AlFeCrSb (space group P2_1), +1% uniaxial strain along [001] by PET-OMat-S (machine-learned potential) => mean atomic volume 15.1 Å3/atom
In3P2As (space group Imm2) by PET-OMat-S (machine-learned potential) => mean atomic volume 27.5 Å3/atom
PdHfS4 (space group P2/m) by r2SCAN+rVV10 => mean atomic volume 20.5 Å3/atom
wurtzite BP by revPBE+D3(BJ) => mean atomic volume 11.1 Å3/atom; vs measured: BP (F-43m): volume 11.77 Å³/atom (diffraction)
Pt5Fe4Mn (space group P2/m) by PBEsol (remark: not the ground state) => mean atomic volume 13.6 Å3/atom
In6PAs3Sb2 (space group Cm) by r2SCAN+D3(BJ)-ATM => mean atomic volume 24.8 Å3/atom
rutile TiO2 (space group P4_2/mnm) by PBE => mean atomic volume 10.7 Å3/atom; vs measured: volume 10.40 Å³/atom (diffraction)
Pd2Ag (space group Cmcm), at 8 GPa by PBEsol => mean atomic volume 14.5 Å3/atom
Sn2Ge3S2Te3 (space group Cm), -2.4% uniaxial strain along [010] by LDA => mean atomic volume 24.8 Å3/atom
Al4Sc3YN8 (space group R-3m) by PET-MAD-S 1.6+D3(BJ) (machine-learned potential) => mean atomic volume 10.1 Å3/atom
W2Ta2CN (space group P2/m), +0.75% uniaxial strain along [100] by MACE-MPA-0 (machine-learned potential) => mean atomic volume 12.9 Å3/atom
Al2ScBiO6 (space group P2_1/c) by PBEsol => mean atomic volume 11.9 Å3/atom